DFT results

r2SCAN gives Be2Au2Sr (#139) a cell volume per atom of 18.5 Å3/atom.
HSE06 predicts that ScF3 (scandium fluoride) (#62) has a calculated bandgap of 8.34 eV.
crystal optics for second-harmonic generation (r2SCAN's bands, shifted to HSE06's gap) predicts that CaZnS4C4N4 (#5) (wavelength: 1064) has a SHG walk-off angle (best PM direction, 1064 nm fundamental) of 5.5 deg, a birefringence value (Δn) at λ = 1064 nm of 0.311 and a short-wavelength phase-matching limit of the SHG output of 278 nm.
r2SCAN+rVV10 predicts that Bi3RbO4Cl2 (#123) (remark: without LO-TO splitting) has a highest-frequency Γ mode without LO–TO splitting of 516 1/cm.
r2SCAN predicts that TiLi3SbO6 (#5) has a cell volume per atom of 10.3 Å3/atom.
r2SCAN gives Sn2IrCa (#63) a calculated bandgap of 0.00 eV.
r2SCAN predicts that Au3Cs3Sb2 (#166) has a crystal density of 6.80 g cm⁻³ and a crystal binding energy relative to isolated atoms of 2.76 eV atom⁻¹.
HSE06 gives ZrNF (zirconium nitride fluoride) (#14) a calculated bandgap of 3.30 eV.
r2SCAN gives AgP8I (#7) a m_e* of 0.32 mₑ.
DD-r2SCANH gives Si2B3O4N3 (P1) a difference between the lowest direct and fundamental band gaps (E_dir − E_g) in DD-r2SCANH of 0.02 eV.
r2SCAN predicts that Be3ZnPo4 (I-42m) has a static dielectric constant of 10.9.
r2SCAN+rVV10 with independent particles and HSE06's gap predicts that CdCl2 (cadmium chloride) (#166) has an ion-clamped dielectric constant within the independent-particle approximation (IPA) of 3.41, a V-number of 38.0, a polarization-dependent absorption edge shift of 0.35 eV, a maximum theoretical power conversion efficiency (PCE) of a solar absorber layer 500 nm thick of 0.0 % and an absorption coefficient at 589 nm of 0.00 per μm.
HSE06 gives Cd2YSbO6 (#146) a calculated direct gap E_g^dir of 3.43 eV, a crystal density of 6.62 g cm⁻³ and a ΔE vs. competing phases of 22 meV per atom.
r2SCAN+rVV10, quasi-harmonic to first order predicts that ZnNa2SiSe4 (#121) has an average linear CTE at room temperature (r2SCAN) of 28.4 ppm/K and a thermodynamic Gruneisen parameter γ_th at room temperature from the r2SCAN meta-GGA of 1.60.
DD-r2SCANH with spin-orbit coupling gives SrBeO2 (R-3c) a difference between the lowest direct and fundamental band gaps (E_dir − E_g) in DD-r2SCANH of 0.00 eV.
r2SCAN+rVV10 predicts that CsGaSe2-mC16 (C2/c) has a crystal density of 4.50 g cm⁻³, a ΔE vs. competing phases of 24 meV per atom and a crystal binding energy relative to isolated atoms of 3.46 eV atom⁻¹.
vdW-DF3-opt2 predicts that TiTeS (#156) has a ΔE vs. competing phases of 32 meV per atom and a D(E_F) of 0.45 per eV per atom.
r2SCAN with independent particles and HSE06's gap, where absorption reaches 1 per μm predicts that Ca3SbH9B2 (#4) (gap: HSE06, wavelength: 589, thickness: 500) has a photon energy at which the absorption coefficient reaches 1 μm⁻¹ of 2.74 eV.
PBEsol predicts that RhRu2YB (#123) has a total magnetic moment per atom of 0.00 μB/atom.
r2SCAN+rVV10 gives TiCsI3 (#194) a formation energy of -1.31 eV atom⁻¹.
DD-r2SCANH with spin-orbit coupling predicts that Br3Cl2F3 (#1) has a difference between the lowest direct and fundamental band gaps (E_dir − E_g) in DD-r2SCANH of 0.03 eV.
r2SCAN+rVV10 predicts that NaTe (#194) has a cell volume per atom of 31.7 Å3/atom.
r2SCAN+rVV10 predicts that Cu2La2Br (#187) has a smallest principal plasma frequency of 1.05 eV, an ω_p (maximum over directions) of 3.09 eV, an rms group velocity of electrons at the Fermi energy of 3.13 10⁵ m/s, a resistivity–mean free path product of 23.9 10⁻¹⁶ Ω m², a (ρλ)_min (best transport axis) of 17.1 10⁻¹⁶ Ω m² and a ρλ along the worst axis of 116.0 10⁻¹⁶ Ω m².
rev-vdW-DF2 predicts that Zn(OH)2 (P-3m1) has a formation energy of -1.19 eV atom⁻¹. Experiment gives Zn(OH)2 (ε, P212121) a formation enthalpy of -152.74 kcal/mol (298 K).
r2SCAN gives MnKP (#129) a cell volume per atom of 22.8 Å3/atom. In the lab, MnKP (P4/nmm) shows a volume of 23.36 Å³/atom (diffraction).
PBE predicts that In3AgPd2Mg3 (#189) has a crystal density of 6.91 g cm⁻³, a ΔE vs. competing phases of 30 meV per atom, a crystal binding energy relative to isolated atoms of 2.74 eV atom⁻¹ and a D(E_F) of 0.35 per eV per atom.
r2SCAN+rVV10 gives Zn2CaP2 (#164) a total magnetic moment per atom of 0.00 μB/atom.
HSE06 predicts that NaReO4 (I41/a) has a calculated bandgap of 5.13 eV.
phonons alone in PBEsol, at 300 K gives PdMgCa (#189) an electronic mean free path ℓ at room temperature of 21.9 nm.
r2SCAN gives LaMgSn2 (P4/mmm) a crystal density of 6.15 g cm⁻³, a ΔE vs. competing phases of 63 meV per atom and a D(E_F) of 0.55 per eV per atom.
r2SCAN predicts that Ga4ZnMo (#139) has a cell volume per atom of 18.1 Å3/atom.
r2SCAN with independent particles and HSE06's gap, at 589 nm gives Be2RbF5 (#5) (gap: HSE06, wavelength: 589, thickness: 500) a refractive index at 589 nm (for photon energies below the direct gap) of 1.34 and a birefringence at 589 nm (if below the direct band gap) of 0.005.